Simulation summary

Calculations on AgIn (space group Pmma) with LDA (VWN) yield an electronic density of states near the Fermi level (within about 0.2 eV) of 0.284 states/eV per atom and an avg. Fermi velocity vF of 9.034 10⁵ m/s.
With PBEsol, we obtain for Hf4N (space group Pm-3m) an electronic density of states near the Fermi level (within about 0.2 eV) of 0.850 states/eV per atom.
Calculations on CoMo3 (space group Immm) (uniaxial ε_[001] = +1%, ε⊥ = 0) with r²SCAN+rVV10 yield an electronic density of states near the Fermi level (within about 0.2 eV) of 0.741 states/eV per atom, an avg. Fermi velocity vF of 4.572 10⁵ m/s, a spin polarization around the Fermi energy of 6.58 %, a maximum atom-resolved spin moment of 1.867 μB, a strain-induced change in total energy of 1.561 meV atom⁻¹ and a σ_uniaxial (tensile > 0) of 3.563 GPa.
Calculations on Fe2AlSi (space group P4/mmm) (-2.4% (100) biaxial strain) with HSE06 yield an electronic density of states near the Fermi level (within about 0.2 eV) of 0.255 states/eV per atom, an avg. Fermi velocity vF of 6.371 10⁵ m/s, a strain-induced change in total energy of 20.76 meV atom⁻¹ and an average in-plane stress (tensile positive) of -13.53 GPa.
Calculations on K2SrIn (space group P4/mmm) with PBEsol+D3(BJ)+SOC yield an electronic density of states near the Fermi level (within about 0.2 eV) of 1.150 states/eV per atom.
Calculations on V3S2 (space group I4/mmm) (at a pressure of 6 GPa) with HSE12s yield an electronic density of states near the Fermi level (within about 0.2 eV) of 0.480 states/eV per atom.
With PBEsol, we obtain for rutile VO2 (space group P4_2/mnm) ((110) in-plane biaxial strain of +1.5%, no out-of-plane cell relaxation) an electronic density of states near the Fermi level (within about 0.2 eV) of 0.522 states/eV per atom, a spin polarization around the Fermi energy of 92.35 %, a maximum atom-resolved spin moment of 0.899 μB, a strain-induced change in total energy of 8.508 meV atom⁻¹ and an average in-plane stress (tensile positive) of 9.037 GPa.
With PBEsol, we obtain for ZrNbC (space group P-62m) an electronic density of states near the Fermi level (within about 0.2 eV) of 0.770 states/eV per atom.
With HISS, we obtain for ZrRhAl2 (space group P4/mmm) an electronic density of states near the Fermi level (within about 0.2 eV) of 0.473 states/eV per atom and an avg. Fermi velocity vF of 5.552 10⁵ m/s.
With PBEsol, we obtain for AuZn5 (space group P-62m) (at a pressure of 5 GPa) an electronic density of states near the Fermi level (within about 0.2 eV) of 0.162 states/eV per atom.
With HSE06, we obtain for YScPdPt (space group Amm2) (on the lattice of YScPdCu) an electronic density of states near the Fermi level (within about 0.2 eV) of 0.516 states/eV per atom and an avg. Fermi velocity vF of 5.108 10⁵ m/s.
Calculations on AlW2Mo5 (space group I4/mmm) with HSE06 yield an electronic density of states near the Fermi level (within about 0.2 eV) of 0.501 states/eV per atom, a polycrystalline shear modulus in the Voigt-Reuss-Hill approximation of 117.1 GPa, an E_Hill of 306.3 GPa, an elastic modulus C11 of 435.2 GPa, an elastic modulus C12 of 183.0 GPa and an elastic modulus C13 of 194.7 GPa.
With LDA, we obtain for CuCrSe2 (space group R3m) (at a pressure of 15 GPa) an electronic density of states near the Fermi level (within about 0.2 eV) of 0.359 states/eV per atom, an avg. Fermi velocity vF of 2.417 10⁵ m/s, a spin polarization around the Fermi energy of 20.23 % and a maximum atom-resolved spin moment of 2.525 μB.
With r2SCAN, we obtain for Mg2RuGa3 (space group R-3m) (-1% (0001) biaxial strain) an electronic density of states near the Fermi level (within about 0.2 eV) of 0.358 states/eV per atom, a strain-induced change in total energy of 1.950 meV atom⁻¹ and an average in-plane stress (tensile positive) of -1.960 GPa.
Calculations on TaNb2Ru (space group F-43m) with r²SCAN+rVV10 yield an electronic density of states near the Fermi level (within about 0.2 eV) of 0.579 states/eV per atom, an avg. Fermi velocity vF of 5.156 10⁵ m/s, a free-carrier plasma energy averaged over all directions of 5.864 eV and a direction-averaged resistivity scaling figure of merit (ρ0λ) of 9.592 10⁻¹⁶ Ω m².
Calculations on TiN (space group R3m) with LDA yield an electronic density of states near the Fermi level (within about 0.2 eV) of 0.210 states/eV per atom and an avg. Fermi velocity vF of 2.715 10⁵ m/s.
With PBEsol, we obtain for BaVO2H (space group P4/mmm) an electronic density of states near the Fermi level (within about 0.2 eV) of 0.390 states/eV per atom, a spin polarization around the Fermi energy of 57.99 % and a maximum atom-resolved spin moment of 1.415 μB.
With r²SCAN+rVV10+SOC, we obtain for ordered YSb0.2P0.8 (space group Immm) (sheared by +2.25% between the [010] and [001] axes) an electronic density of states near the Fermi level (within about 0.2 eV) of 0.100 states/eV per atom.
Calculations on W2AlC (space group P63/mmc) (-0.75% biaxial strain in the (10-10) plane) with mBEEF yield an electronic density of states near the Fermi level (within about 0.2 eV) of 0.556 states/eV per atom, a strain-induced change in total energy of 1.912 meV atom⁻¹ and an average in-plane stress (tensile positive) of -3.350 GPa.
Calculations on Ba2Pt2Zn (space group R-3m) (with the lattice vectors of Ba2Rh2Zn) with HSEsol yield an electronic density of states near the Fermi level (within about 0.2 eV) of 0.437 states/eV per atom.
Experimentally, NbN (hexagonal epsilon-NbN, P63/mmc) has a shear modulus of 200.5 GPa (ceramic, 300 K, ultrasonic interferometry). Experimentally, NbN (ε, hexagonal, P63/mmc) has a Young's modulus of 480 GPa. Calculations on delta′-NbN with r2SCAN yield an electronic density of states near the Fermi level (within about 0.2 eV) of 0.180 states/eV per atom, an avg. Fermi velocity vF of 4.548 10⁵ m/s, a polycrystalline shear modulus in the Voigt-Reuss-Hill approximation of 212.8 GPa, an E_Hill of 526.7 GPa, an elastic modulus C11 of 618.5 GPa and an elastic modulus C12 of 224.5 GPa.
Calculations on Fe3PbSi2 (space group P-6m2) with BEEF-vdW yield an electronic density of states near the Fermi level (within about 0.2 eV) of 0.890 states/eV per atom, a spin polarization around the Fermi energy of -25.33 % and a maximum atom-resolved spin moment of 1.665 μB.
Calculations on ordered CdSnS0.5SeTe0.5 (space group Pmm2) (with the lattice vectors of Sn2Pb2SSe2Te) with MS-B86bl yield an electronic density of states near the Fermi level (within about 0.2 eV) of 0.200 states/eV per atom.
Calculations on CoNi3Cu2Sn2 (space group Fmmm) (at a pressure of 6 GPa) with r²SCAN+SOC yield an electronic density of states near the Fermi level (within about 0.2 eV) of 0.405 states/eV per atom.